Simulation summary

HSE gives TiMnRhSn (F-43m) (remark: without LO-TO splitting) a highest-frequency Γ mode without LO–TO splitting of 262 cm-1.

GGA-PBEsol predicts that D022 NbPd3 (I4/mmm) (-1% biaxial strain in the (110) plane) (remark: without LO-TO splitting) has a highest-frequency Γ mode without LO–TO splitting of 225 cm-1.

PET-OMAD-S (machine-learned potential) predicts that TiNbNi2Zn2 (P-3m1) (at 10 GPa) (remark: without LO-TO splitting) has a highest-frequency Γ mode without LO–TO splitting of 350 cm-1.

As measured, TiO2 (I41/amd) has a highest zone-centre phonon of 639 cm⁻¹ (anatase, powder, Raman). r²SCAN predicts that anatase titanium(IV) oxide (remark: without LO-TO splitting) has a highest-frequency Γ mode without LO–TO splitting of 640 cm-1.

rev-vdW-DF2 predicts that HfTeH2 (R-3m) (remark: without LO-TO splitting) has a highest-frequency Γ mode without LO–TO splitting of 1290 cm-1.

HSE12s predicts that trinickel silicide (Pm-3m) (applied [110]–[001] shear of +6.75%) (remark: without LO-TO splitting) has a highest-frequency Γ mode without LO–TO splitting of 357 cm-1.

r²SCAN gives Ba4N2HBr (R-3m) (ε_biax = -1.5% in the (0001) plane) (remark: without LO-TO splitting) a highest-frequency Γ mode without LO–TO splitting of 743 cm-1.

GGA-PBEsol predicts that In3Al2P4N (R3m) (remark: without LO-TO splitting) has a highest-frequency Γ mode without LO–TO splitting of 685 cm-1.

r²SCAN gives ordered ZnS0.75Te0.125Se0.125 (Pm) (remark: without LO-TO splitting) a highest-frequency Γ mode without LO–TO splitting of 326 cm-1.

SG4 gives B1 yttrium(III) nitride (remark: without LO-TO splitting) a highest-frequency Γ mode without LO–TO splitting of 195 cm-1.

In the lab, unstrained FeGe (cubic B20, P213) shows a highest zone-centre phonon of 290 cm⁻¹ (single crystal, far-infrared reflectivity). HSE gives hexagonal iron monogermanide (under uniaxial strain of -3.6% in the [1-100] direction) (remark: without LO-TO splitting) a highest-frequency Γ mode without LO–TO splitting of 339 cm-1.

DFT-LDA gives CdSn3Te4 (P4/mmm) (remark: without LO-TO splitting) a highest-frequency Γ mode without LO–TO splitting of 116 cm-1.

MACE-MPA-0 (machine-learned potential) predicts that HfIr2B2 (I4/mmm) (constrained to the HfCo2B2 lattice) (remark: without LO-TO splitting) has a highest-frequency Γ mode without LO–TO splitting of 1032 cm-1.

GFN1-xTB (tight binding) gives ordered AlP0.8As0.2 (I-4m2) (remark: without LO-TO splitting) a highest-frequency Γ mode without LO–TO splitting of 424 cm-1.

GGA-PBEsol gives ordered W0.8Mo0.2 (Fmmm) (under uniaxial strain of +0.8% in the [010] direction) (remark: without LO-TO splitting) a highest-frequency Γ mode without LO–TO splitting of 241 cm-1.

rigid-ion Morse (force field) gives Ca3ZnO4 (Pm) (remark: without LO-TO splitting) a highest-frequency Γ mode without LO–TO splitting of 600 cm-1.